[HSE06+D3] InGa7Te3Se5 (P3m1), +1.5% biaxial strain in the (0001) plane: computed lowest direct band-gap energy E_dir = 0.893 eV, strain energy = 3.499 meV per atom, mean in-plane normal stress in the tension-positive convention = 1.379 GPa
[HSE06] Si3GeC2 (Cmc21), +1% uniaxial strain along [100]: computed lowest direct band-gap energy E_dir = 2.179 eV, orientationally averaged effective hole mass (harmonic average) = 0.660 m_e, strain energy = 1.318 meV per atom, uniaxial stress σ (positive in tension) = 3.250 GPa
[r2SCAN+D3(BJ)] C2N4O4S3 (C2/c), at 3 GPa: computed lowest direct band-gap energy E_dir = 1.718 eV
[vdW-DF] calcium orthovanadate (C2/m), -2.25% uniaxial strain along [010], other dimensions held: computed lowest direct band-gap energy E_dir = 3.673 eV [experimental value: unstrained Ca3V2O8 (R3c): band gap = 3.55 eV (powder, UV-vis diffuse reflectance)]